| Compound | Space group | Functional | V/N [Å^3/atom] | observed |
|---|---|---|---|---|
| aluminum tantalate | Cmmm | SevenNet-l3i5 (machine-learned potential) | 10.6 | AlTaO4 (C2/m): volume 11.73 Å³/atom (diffraction) |
| ordered Sn₀.₅Ge₀.₅ | R3m | GFN1-xTB (tight binding) | 28.7 | - |